crystal, symmetry, system, theory, result, experiment
Cs₂PdO₂, Immm, -, CAM-B3LYP, calculated band gap 5.90 eV, -
4H-carborundum, -, -, r²SCAN, incompressibility 228 GPa, "bulk modulus = 220 GPa (4H, 300 K)"
anticotunnite lithia, -, -0.75% uniaxial strain along [001], r²SCAN, mean atomic volume 7.5 Å^3/atom, unstrained Li2O (Fm-3m): volume = 8.23 Å³/atom (diffraction)
Ta₃MoC₄, Pm3̄m, -, r²SCAN, DOS within ~0.2 eV of EF 0.396 states/eV per atom, -